DFT results

Compound, experiment, Method, a [Å]
Ir3Ge7-type Mo3Sb7, "a = 9.568 Å (polycrystal, diffraction)", r²SCAN, 9.620